Calculated properties

At the HSE06 hybrid DFT level, Zr2AlIn in I4/mmm shows a V/N of 20.5 Å^3/atom. According to HSE06 hybrid DFT, Cd2SnGeP4 in I-4 (+2.4% biaxial strain in the (100) plane) has a V/N of 24.5 Å^3/atom. At the GGA-PBEsol level, CaMg3O4 in Cmmm shows a V/N of 10.4 Å^3/atom. At the rigid-ion Morse (force field) level, MgZnO2 in P4/mmm (3/3 superlattice) shows a V/N of 9.3 Å^3/atom. According to HSE06 hybrid DFT, ZnGa4P4S in R3m has a V/N of 20.4 Å^3/atom. At the PET-MAD-S 1.6 (machine-learned potential) level, antifluorite Rb2O in Fm-3m shows a V/N of 25.7 Å^3/atom. Measurements on Rb2O (Fm-3m) find a volume of 25.52 Å³/atom (diffraction). According to DFT-LDA, BaSrPb4As4 in P2/m has a V/N of 29.4 Å^3/atom. According to r2SCAN+SOC, MgSc3Ag2 in P4/mmm has a V/N of 21.0 Å^3/atom. At the GGA-PBEsol level, FeAsTe in P21/c shows a V/N of 17.4 Å^3/atom. At the r2SCAN+D3(BJ) level, trigonal Se ((11-20) in-plane biaxial strain of -0.8%) shows a V/N of 26.9 Å^3/atom. Experiment gives unstrained Se (P3121) a volume of 27.26 Å³/atom (diffraction). According to PET-MAD-S 1.6+D3(BJ) (machine-learned potential), Cu2ZnHfS4 in I-42m has a V/N of 19.3 Å^3/atom. According to PET-OMat-S (machine-learned potential), Y5AlN6 in Cmmm has a V/N of 14.0 Å^3/atom.